1. CaLaPdZn in Amm2: PBEsol+SOC density of states within about 0.2 eV of the Fermi energy 0.759 states/eV per atom, avg. Fermi velocity vF 3.249 10⁵ m/s
2. zircon-type yttrium vanadate, strained +3% in shear between [001] and [100]: r2SCAN (remark: without LO-TO splitting) highest Γ-point phonon frequency 916 cm^-1; vs experiment: unstrained YVO4 (I41/amd): highest zone-centre phonon 891 cm⁻¹ (powder, FT-Raman)
3. Al3Cu2 in P-3m1, strained +1.2% in shear between [11-20] and [0001]: PET-OMat-S (machine-learned potential) strain energy per atom 0.228 meV/atom, shear component of the stress tensor 0.419 GPa
4. AlPd3 in Pm-3m: HSE06 (remark: without LO-TO splitting) highest Γ-point phonon frequency 229 cm^-1